SnGe5O3Se3, free-standing 2D crystal by DFT (PBEsol) (remark: doubtful) -> ionization energy 5.14 eV
HfZr2TiSi4 (Pm, no. 6), (001) biaxial strain, ε = -1% by DFT (PBE) -> ΔE vs. the undeformed cell 3.408 meV atom⁻¹, mean in-plane normal stress in the tension-positive convention -3.209 GPa
GaAlP2 (Cm), -0.8% biaxial strain in the (001) plane by DFT (PBE) -> ΔE vs. the undeformed cell 1.303 meV atom⁻¹, mean in-plane normal stress in the tension-positive convention -1.250 GPa
ScSb2FeO6 (R3m) by WC -> largest local spin magnetic moment μ_spin 3.918 μ_B
Li3SrScTe4 (P-43m, no. 215) by SevenNet-0+D3(BJ) (machine-learned potential) (remark: without LO-TO splitting) -> highest-frequency Γ mode without LO–TO splitting 342 1/cm
LaLuO3 (lanthanum lutetium oxide) (P6_3/mmc, no. 194) by MACE-MPA-0 (machine-learned potential) -> formation energy per atom -3.70 eV per atom
HfMoO5 (Pm, no. 6) by DFT (PBE) -> length of lattice vector a 3.965 angstrom, b-axis lattice constant 3.796 angstrom, c 6.564 angstrom, density ρ 6.037 g/cc, mean NN distance 1.889 angstrom, β (conventional cell) 99.34 °
ordered Ge0.25Si0.75O2 (Cmmm, no. 65), (001) biaxial strain, ε = +0.8% by TPSS -> calculated minimum direct band gap 3.687 eV
MnFe (P4/mmm, no. 123), (100)-plane biaxial strain: -4.5%, cell clamped out of plane by MEAM (force field) (remark: without LO-TO splitting) -> highest-frequency Γ mode without LO–TO splitting 253 1/cm
GaAlO3 (R3c, no. 161), at 2.5 GPa by PET-MAD-S 1.6 (machine-learned potential) (remark: without LO-TO splitting) -> highest-frequency Γ mode without LO–TO splitting 729 1/cm
ordered Hf0.75Ti0.25C (Cmmm, no. 65) by WC -> calculated energy band gap 0.00 eV
Hf4PtS8TeSe, free-standing 2D crystal, biaxial strain ε∥ = +2.25% by DFT (PBE) -> electron affinity (EA) 5.03 eV
cubic Laves phase SrPd2 (Fd-3m, no. 227) by DFT (r2SCAN) (remark: without LO-TO splitting) -> highest-frequency Γ mode without LO–TO splitting 211 1/cm
SrCuOS (Cmcm, no. 63) by MACE-MPA-0 (machine-learned potential) -> cell volume per atom 19.3 Å3/atom
V12AlSn3 (Pmmm), +0.75% biaxial strain in the (100) plane by DFT (PBE) (remark: doubtful) -> density of states N(E) averaged over approximately EF ± 0.4 eV 1.274 states/eV per atom
B2 TiCu (Pm-3m, no. 221), starting from the CsCl-type structure by EAM (force field) -> cell volume per atom 14.7 Å3/atom; vs lab value: TiCu (P4/mmm): volume = 14.08 Å³/atom (diffraction)
GeSSe (P3m1, no. 156) by r2SCAN+D3(BJ)-ATM -> Voigt–Reuss–Hill shear modulus 23.44 GPa, Young's modulus (Voigt–Reuss–Hill average) 58.18 GPa, second-order elastic constant C11 148.9 GPa, second-order elastic constant C12 42.62 GPa, second-order elastic constant C13 9.66 GPa
CrTaN2 (P4/mmm, no. 123), ferromagnetically ordered by WC -> density of states N(E) averaged over approximately EF ± 0.4 eV 0.443 states/eV per atom, degree of spin polarisation around EF 4.19 %, largest local spin magnetic moment μ_spin 2.390 μ_B
Nb4TiN5 (I4/mmm, no. 139), (100) biaxial strain, ε = +0.5% by DFT (r2SCAN) -> density of states N(E) averaged over approximately EF ± 0.2 eV 0.424 states/eV per atom, ΔE vs. the undeformed cell 0.876 meV atom⁻¹, mean in-plane normal stress in the tension-positive convention 2.602 GPa
Li2TaNbO6 (C2, no. 5) by DFT (PBE) -> electron effective mass 1.73 mₑ
MgTe (Fm-3m), +0.5% biaxial strain in the (001) plane by DFT (r2SCAN) -> cell volume per atom 26.5 Å3/atom; vs lab value: unstrained MgTe (P63mc): volume = 33.00 Å³/atom (diffraction)
ordered Ga0.8In0.2N (R-3m, no. 166), (0001)-plane biaxial strain: +1%, cell clamped out of plane by PET-OMat-S (machine-learned potential) -> ΔE vs. the undeformed cell 3.265 meV atom⁻¹, mean in-plane normal stress in the tension-positive convention 4.882 GPa
Nd2FeO4 (I4/mmm) by PBEsol+U -> largest local spin magnetic moment μ_spin 2.880 μ_B
Li4AgF5 (R-3m, no. 166), (0001) biaxial strain, ε = +3% by PET-MAD-S 1.6 (machine-learned potential) -> ΔE vs. the undeformed cell 7.634 meV atom⁻¹, mean in-plane normal stress in the tension-positive convention 4.176 GPa
MgZnSSe (P3m1) by vdW-DF-C09 -> cell volume per atom 22.6 Å3/atom
LuPtIn2 (P4/mmm, no. 123) by PET-OMat-S (machine-learned potential) -> formation energy per atom -0.56 eV per atom
CaF2-type cobalt disilicide, (110) biaxial strain, ε = -0.8% by DFT (PBE) -> density of states N(E) averaged over approximately EF ± 0.2 eV 0.331 states/eV per atom, avg. Fermi velocity vF 7.604 10⁵ m/s
CoAl (cobalt monoaluminide) (P2_13, no. 198), (111) biaxial strain, ε = +3% by DFT (PBEsol) -> length of lattice vector a 4.601 angstrom, density ρ 5.870 g/cc, mean NN distance 2.389 angstrom, smallest first-neighbour distance of aluminum 2.347 angstrom, d_max from Al to its first coordination shell 2.913 angstrom, relative change in the (111) interplanar spacing -2.373 %; vs lab value: unstrained CoAl (B2, Pm-3m): density = 6.14 g/cm³ (from lattice parameters)
NaTlO (P6_3mc, no. 186), (0001) biaxial strain, ε = +1% by WC -> electron effective mass 0.27 mₑ
ordered Sn0.5Si0.5O2 (C222_1, no. 20) by HSE06@PBE -> calculated energy band gap 4.86 eV
MoReTe4 (P-6m2), at 6 GPa by rev-vdW-DF2 -> calculated energy band gap 0.00 eV
Cd3S2Se (Cm, no. 8) by PBEsol+D3(BJ) -> calculated energy band gap 0.77 eV